First-principles data

C22H18N4O6S2 (space group P21/c), +1% uniaxial strain along [100]
functional: rVV10
volume: 9.8 A^3/atom
lab value: unstrained C22H18N4O6S2 (P21/c): volume = 9.99 Å³/atom (123 K, diffraction)